Co2 Fe1 Ni2 Pt1 (space group Amm2), Amm2 site ordering, fraction of unlike pairs = 57% by r2SCAN => volume 12 Å³ per atom
Hg3 Mg1 Se2 Te2 (space group Cmmm) by r2SCAN => density 8.342 g/cm³, mean distance to the nearest neighbour 2.845 Å, lattice constant a 8.380 Å, lattice constant b 11.73 Å, lattice constant c 4.208 Å, mean distance from the Hg site to its 6 nearest neighbours 2.985 Å
Co4 Ga3 Ge1 (space group R-3m) by PBEsol => volume 12 Å³ per atom
Pd1 Ta1 (space group P4/nmm), +2% strain along the [100] axis, no transverse cell relaxation by WC => density of states within about 0.2 eV of the Fermi level 0.576 states/eV per atom, mean Fermi velocity 4.331 10⁵ m/s
Bi2 Ga1 Sb1 Te6 (space group R3m) by rVV10 => volume 34 Å³ per atom
V3Al2C2N3 (space group R3m), -2% biaxial strain in the (10-10) plane by r2SCAN => lattice constant c 35.23 Å, density 5.369 g/cm³, mean distance to the nearest neighbour 2.005 Å, shortest distance from C to its first shell of neighbours 1.997 Å, longest distance from C to its first shell of neighbours 2.068 Å, strain normal to the (10-10) plane 1.129 %
NaLi2Rh3S6 (space group R-3), -0.8% uniaxial strain along [0001] by GLLB-SC => hole mass (harmonic mean over directions) 1.455 m_e
Cd4SnS4Te (space group R3m) by PBEsol => density 6.274 g/cm³, mean distance to the nearest neighbour 2.754 Å, lattice constant a 3.948 Å, lattice constant c 48.48 Å, mean distance from the Cd site to its 6 nearest neighbours 2.765 Å
Cd1 In1 S1 Sb1 (space group R3m) by BLYP => shear modulus (Hill average) 17.76 GPa, Young's modulus (Hill average) 46.20 GPa, elastic constant C11 65.22 GPa, elastic constant C12 26.57 GPa, elastic constant C13 23.03 GPa, elastic constant C33 72.13 GPa
Cs4 K2 P1 Sb1 (space group P-6m2) by PBEsol => calculated band gap 0.2 eV
body-centered cubic Ag3PO4, +2.25% isotropic strain within the (001) plane by PBE0 => onset of strong absorption (10 per μm) 5.214 eV, reflectance at 589 nm 9.151 %, refractive index at 589 nm 1.867, extinction coefficient at 589 nm 0.000, refractive index at 193 nm 2.206, extinction coefficient at 193 nm 0.295 [lab value: unstrained Ag3PO4 (P-43n): refractive index 1.975 (powder, at 589 nm, grain immersion in index oils)]
Sb1 Y1 (space group P4/mmm) by OFR2 => formation energy -0.9 eV per atom [lab value: Sb1 Y1 (Fm-3m): formation enthalpy -249.3 kJ/mol (powder, high-temperature direct synthesis calorimetry)]
Mg6Rh2Pt (space group P-3m1), +2% biaxial strain in the (0001) plane by PBEsol (remark: doubtful: two programs disagree under PBEsol) => refractive index at 193 nm 0.949
Cd1 Se1 Te4 Zn4 (space group Imm2) by SevenNet-l3i5 (machine-learned potential) => lowest optical phonon at the zone centre (negative if imaginary) 36.97 cm⁻¹
C4F6 (space group R-3m), at 4.5 GPa by r2SCANh => calculated smallest direct gap 7.223 eV
AgTe2O5 (space group C2/c) by TM => density of states within about 0.4 eV of the Fermi level 0.247 states/eV per atom